formula; space group; system; functional; remark; result; observed
CuNbO3; #2; (010) facet, 4.5 Å thin film; HSE06; -; computed energy band gap 2.35 eV; bulk CuNbO3 (C2/m): band gap 2.0 eV
MgY3Rh8; #8; neutral vacancy on the Y sublattice (VY) (next to 3 Mg, 12 Rh and 1 Y), 36-site supercell; PBEsol; -; density of electronic states g(E) within roughly 0.4 eV on either side of the Fermi level 0.848 states/eV per atom; -
BNbO4; #216; (110) facet, 8.1 Å thin film; vdW-DF2; doubtful: it includes the strain energy of another functional's geometry; surface energy per unit area 2.04 J m⁻²; -
La4Zn2In; R-3m; -; r2SCAN; -; volume per atom 29.8 A^3/atom; -
MgTaIrZn; F-43m; Cu substituting for Ir, 1 in 8; AM05; doubtful: it includes the strain energy of another functional's geometry; substitution energy E_sub 2.08 eV; -
Y2Cu2O2SeS; #74; -; r2SCAN+rVV10; -; hole effective mass (harmonic mean over directions) 0.776 m_e; -
Sc2Pt4AlGe; #38; (010) facet, 7.0 Å thin film; PBEsol; -; E_vac − EF 3.96 eV; -
ZnIn2SiO6; #148; -; HLE17; -; "computed widest gap in the density of states around EF 2.524 eV; computed ε(lowest unoccupied) − ε(highest occupied) 2.524 eV"; -
TaTi2O6; #162; (11-20) facet, 9.9 Å thin film; HSE06; -; largest atomic spin magnetic moment 0.693 μB; -
Ca2SnSe4; #55; -; PBEsol; -; volume per atom 25.5 A^3/atom; -
NbFe4B2; -; film with its surfaces parallel to the (100) planes, slab thickness of about 8 Å, indexed in the ordered cell, Fe atoms nearest the surface replaced with Co; PBEsol; -; "⟨dNN⟩ 2.036 angstrom; separation of the outermost nuclei along the surface normal 6.746 angstrom; minimum distance d_min from a substitution site to any atom in the rest of the slab 2.048 angstrom"; -
Mn3Si2Te6; #163; neutral vacancy on the Te sublattice (VTe), 44-site supercell; GAM; not the ground state; computed ε(lowest unoccupied) − ε(highest occupied) 0.123 eV; -